Computed values

InGa2SbAs2 [Imm2]
functional: TASK
calculated smallest direct gap: 0.458 eV

KScTe₂ [R-3m]
functional: MS1
calculated smallest direct gap: 1.816 eV

ordered Al₁.₅Ga₀.₅SbBi [Fmm2], uniaxial [010] strain of -3%, laterally clamped
functional: r2SCAN meta-GGA
calculated smallest direct gap: 0.558 eV

ordered In₀.₅Al₀.₂₅Ga₀.₂₅Se [C2], using the In₂AlGaS₄ cell parameters
functional: AM05
remark: doubtful: it relaxed to a cell whose proportions differ from the given one's by over 8%
calculated smallest direct gap: 1.378 eV

KBrF₂ [P6₃/mmc]
functional: HSE06 hybrid DFT
calculated smallest direct gap: 4.355 eV
hole mass (harmonic mean over directions): 2.276 m_e
elastic constant C11: 22.99 GPa
elastic constant C12: 10.55 GPa
elastic constant C13: 14.31 GPa
elastic constant C33: 34.03 GPa

scandium orthoniobate (ScNbO₄) [C2/m]
functional: r2SCAN meta-GGA
calculated smallest direct gap: 4.212 eV
experimental value: ScNbO4 (monoclinic wolframite-type, P2/c): band gap = 4.8 eV (powder, UV-vis diffuse reflectance)

ordered Sc₀.₆Al₀.₄N [R-3m], (0001)-plane biaxial strain: +3%
functional: r2SCAN meta-GGA
calculated smallest direct gap: 2.170 eV

CsCaAt₃ [P6₃/mmc]
functional: DD-r2SCANH
calculated smallest direct gap: 4.757 eV

ordered Rb₀.₅K₀.₅F [R-3m]
functional: HSE06 hybrid DFT
calculated smallest direct gap: 7.822 eV

CdAlSbTe [R3m], using the ZnAlSbTe cell parameters
functional: DFT-LDA
calculated smallest direct gap: 1.668 eV

InGa5AlP7 [R3m]
functional: rev-vdW-DF2
calculated smallest direct gap: 1.145 eV

ordered Mg₀.₄Zn₀.₆S₀.₆Te₀.₄ [R3m], uniaxially strained by +2% along [1-100]
functional: CAM-B3LYP
remark: doubtful: the k-mesh, or the interpolation on it, may be too coarse
calculated smallest direct gap: 4.799 eV

gallium(III) antimonide (GaSb), under 1.5 GPa pressure
functional: B3PW91
calculated smallest direct gap: 1.175 eV
experimental value: GaSb (zincblende, F-43m) at ambient pressure: band gap = 0.7 eV (300 K)

GeSb2Se4 [R-3m], -0.75% uniaxial strain along [0001]
functional: HSE06 hybrid DFT
calculated smallest direct gap: 0.369 eV

rock-salt CaTe [Fm-3m]
functional: PBEsol+D3(BJ)
calculated smallest direct gap: 2.433 eV

aluminium antimonate (AlSbO₄) [Cmcm], using the AlAsO₄ cell parameters
functional: HSE06 hybrid DFT
calculated smallest direct gap: 3.395 eV